DFT results

Calculations on Mg2Ga2O3 [P63/mmc] with r2SCAN yield a volume per atom of 12.3 A^3/atom.

With r2SCAN+rVV10, we obtain for monoclinic copper hafnium tin oxide (CuHfSnO₅) [Cc, No. 9] a site magnetic moment (max.) of 0.69 μ_B, a magnetic polarization J of 0.12 T and a lowest energy among non-FM spin configurations, referenced to FM of 1.3 meV per magnetic atom.

With r2SCAN, we obtain for the (112̄4) facet of hexagonal lithium vanadium molybdenum nitride (Li₂VMo₃N₆) [P6₃/mcm, No. 193] a WF of 3.88 eV.

Calculations on Sr2ThS4 [I-42d] with r2SCAN+rVV10 yield a density of 5.33 g/cm3 and an E_coh per atom of 5.62 eV/atom.

With optB86b-vdW, we obtain for triclinic I₆PdSe₂ [P1̄, No. 2] an enthalpy of formation of -0.06 eV/atom.

Calculations on trigonal CdGeMoO₆ [P3, No. 143] with r2SCAN yield a computed direct gap E_g^dir of 2.42 eV.

Calculations on tetragonal magnesium cobalt iron oxide (Mg₃CoFe₈O₁₆) [I4̄2d, No. 122] with r2SCAN+U yield a site magnetic moment (max.) of 4.03 μ_B, a magnetic polarization J of 1.42 T and a lowest energy among non-FM spin configurations, referenced to FM of -31 meV per magnetic atom.

Calculations on triclinic gallium molybdenum oxide (Ga₂MoO₅) [P1̄, No. 2] with r2SCAN yield a density of 5.77 g/cm3, an E_compound − E_competing phases of 44 meV/atom and an E_coh per atom of 5.24 eV/atom.

With r2SCAN+rVV10, we obtain for epsilon-Ag₃Sn a volume per atom of 18.4 A^3/atom. Experiment gives it a volume of 18.49 Å³/atom (diffraction).

Calculations on cubic samarium copper iron oxide (SmCu₃Fe₄O₁₂) [Im3̄, No. 204] with HSE06 fit to orders, Monte Carlo (remark: classical, and 651 K with the quantum factor) yield an antiferromagnetic ordering temperature T_N by HSE06 total-energy mapping of 465 K.

Calculations on CsMg(BF4)3 [R3c] with r2SCAN yield a density of 2.88 g/cm3, an E_compound − E_competing phases of 2 meV/atom and an E_coh per atom of 5.13 eV/atom.

Calculations on the (101̄0) facet of hexagonal iron cobalt phosphide (FeCoP) [P6̄2m, No. 189] with r2SCAN yield a surface energy γ of 2.19 J/m².

Calculations on Ba3CuRu2O9 [Cmcm] with HSE06 yield a computed direct gap E_g^dir of 2.64 eV.

Calculations on trigonal C₂Ga₂N₄O [P3̄c1, No. 165] with r2SCAN+rVV10 yield an enthalpy of formation of -0.42 eV/atom.

Calculations on cubic ScFeOs₂ intermetallic [Fm3̄m, No. 225] with r2SCAN yield an incompressibility of 212 GPa.

With r2SCAN+rVV10, we obtain for hexagonal YFe₃Co₂ intermetallic [P6/mmm, No. 191] a volume per atom of 14.4 A^3/atom.